r²SCAN gives Rh3Cu [P4/mmm, tetragonal] a computed energy gap of 0.0 eV.
DD-r2SCANH predicts that MgZn3Se3Te [P3m1, trigonal] (-1% biaxial strain in the (11-20) plane) has a computed energy gap of 1.9 eV.
optB86b-vdW predicts that YIn4N5 [I-4m2] has a computed energy gap of 0.0 eV.
evGW@r2SCAN gives K6Au4BrCl [I4/mmm, tetragonal] a computed energy gap of 1.6 eV.
HSE predicts that cobalt metaphosphate [P-31m, trigonal] (on the lattice of CoAs2O6) has a computed energy gap of 5.0 eV.
HSE gives RbLi2F3 [Immm, orthorhombic] a computed energy gap of 9.4 eV.
rMGGAC predicts that GeSi2 [I-4m2, tetragonal] (-2% biaxial strain in the (001) plane) has a computed energy gap of 0.9 eV.
GGA-PBEsol gives LiVOsGe [F-43m, cubic] (remark: doubtful: the gap is so narrow that the bands may be crossed or inverted) a computed energy gap of 0.1 eV.
MS1 predicts that magnesium sesquicarbide [C2/m, monoclinic] has a computed energy gap of 2.0 eV.
LDA gives MgAl2GeN4 [I-4, tetragonal] a computed energy gap of 3.1 eV.
optB86b-vdW gives CoPt2 [Immm, orthorhombic] (on the lattice of RhPt2) a computed energy gap of 0.0 eV.
GGA-PBEsol gives KBrF2 [C2/m, monoclinic] a computed energy gap of 2.6 eV.
HSE06@PBE predicts that CsBe2BO3F2 [R32, rhombohedral] has a computed energy gap of 7.9 eV. As measured, it has an optical gap of 8.23 eV (UV absorption edge).
BEEF-vdW gives ZrGa2 [P6/mmm, hexagonal] a computed energy gap of 0.0 eV.
HSEsol predicts that HgTlAlSeTe3 [P1, triclinic] has a computed energy gap of 1.0 eV.
r2SCANh gives Sn2Ge3SiN8 [R3m, rhombohedral] (+0.75% uniaxial strain along [0001]) a computed energy gap of 2.6 eV.
HSE gives TiAuZn [P63/mmc, hexagonal] a computed energy gap of 0.0 eV.
DD-RSH-CAM gives Cu3TaSe3Te [R3m, rhombohedral] a computed energy gap of 2.5 eV.
HSE gives MgZrN2 [R-3m] (at 10 GPa) a computed energy gap of 1.9 eV.
HSE12 predicts that CaAuInGa [C2/m] (at 3 GPa) has a computed energy gap of 0.0 eV.
LDA predicts that InGaAl2P4 [Cm] (-3% biaxial strain in the (001) plane) has a computed energy gap of 1.1 eV.
HSE predicts that Ta10ZrV [C2/m] has a computed energy gap of 0.0 eV.
HSE predicts that BaSrH3Br [C2/m, monoclinic] has a computed energy gap of 3.0 eV.
HSE gives ZrNi4Sn [F-43m] (on the lattice of ZrNi4Zn) a computed energy gap of 0.0 eV.
mTASK predicts that Ba4CoCuO6 [C2/m, monoclinic] (remark: doubtful: the gap is so narrow that the bands may be crossed or inverted) has a computed energy gap of 0.1 eV.
r²SCAN gives beryllium oxide [F-43m, cubic] (at 4 GPa) a computed energy gap of 7.8 eV. When BeO (P63mc) at ambient pressure is measured, the band gap is 10.59 eV (ground-state structure, not zinc-blende).
HISS gives BaTiAs2S8 [P-3, trigonal] a computed energy gap of 1.7 eV.
HISS+SOC gives barium disilicide [P63mc, hexagonal] a computed energy gap of 0.0 eV. As measured, BaSi2 (Pnma) has a band gap of 1.24 eV (diffuse reflectance).
DSH predicts that Ga2TeS [P63mc] (+0.8% biaxial strain in the (0001) plane) has a computed energy gap of 1.8 eV.
HSE predicts that Y2ScCu [P4mm, tetragonal] has a computed energy gap of 0.0 eV.
HSE06+D3(BJ) gives PdNb2S4Se2 [C2/m, monoclinic] (+1% uniaxial strain along [010]) a computed energy gap of 0.0 eV.
HISS+SOC gives Cu2VTeS3 [Cm, monoclinic] a computed energy gap of 0.0 eV.